{"formula": "Rh2Mo", "sg": "Immm, orthorhombic", "xc": "r²SCAN-L", "average volume per atom [Å^3/atom]": 14.5}
{"formula": "monoclinic NbAlO4", "sg": "C2/m, monoclinic", "case": "(001) plane strained biaxially by +2%", "xc": "r²SCAN", "average volume per atom [Å^3/atom]": 12.1}
{"formula": "V2CGe", "sg": "P63/mmc", "xc": "SOGGA11", "average volume per atom [Å^3/atom]": 12.4}
{"formula": "Cu2InAlSSe3", "sg": "P1", "xc": "HSE06", "average volume per atom [Å^3/atom]": 22.5}
{"formula": "Mg2GeSe4", "sg": "Fd-3m", "case": "at 4.5 GPa", "xc": "PBE0", "average volume per atom [Å^3/atom]": 21.4}
{"formula": "GaTa3C2", "sg": "P6_3/mmc, hexagonal", "xc": "SOGGA11", "average volume per atom [Å^3/atom]": 13.6}
{"formula": "MnMgTeO6", "sg": "P312, trigonal", "xc": "mBEEF", "remark": "not the ground state", "average volume per atom [Å^3/atom]": 10.8}
{"formula": "Ca2Cu2AsSb", "sg": "P-6m2", "case": "-1.2% biaxial strain in the (10-10) plane", "xc": "MACE-MPA-0 (machine-learned potential)", "average volume per atom [Å^3/atom]": 21.7}
{"formula": "M-type TaLuO4", "xc": "PBEsol", "average volume per atom [Å^3/atom]": 11.7, "lab value": "TaLuO4 (P2/c): volume 11.92 Å³/atom (diffraction)"}
{"formula": "AuSbSn", "sg": "P4/nmm, tetragonal", "xc": "PBEsol", "average volume per atom [Å^3/atom]": 23.9}
{"formula": "GaIn3As4", "sg": "Pmm2, orthorhombic", "xc": "PET-OMAD-S+D3(BJ) (machine-learned potential)", "average volume per atom [Å^3/atom]": 26.0}
{"formula": "Nb2W2GeSi7", "sg": "P4mm, tetragonal", "xc": "HSE06", "average volume per atom [Å^3/atom]": 14.1}
{"formula": "TaHfGe", "sg": "Ima2, orthorhombic", "xc": "MACE-MPA-0 (machine-learned potential)", "average volume per atom [Å^3/atom]": 18.0}
{"formula": "Ga2VTa", "sg": "Pm, monoclinic", "xc": "HSE06", "average volume per atom [Å^3/atom]": 15.4}
{"formula": "Sn2Ag", "sg": "R-3m, rhombohedral", "xc": "LDA+SOC", "average volume per atom [Å^3/atom]": 24.1}
{"formula": "V2TiC2", "sg": "R-3m, rhombohedral", "xc": "TPSS", "average volume per atom [Å^3/atom]": 10.6}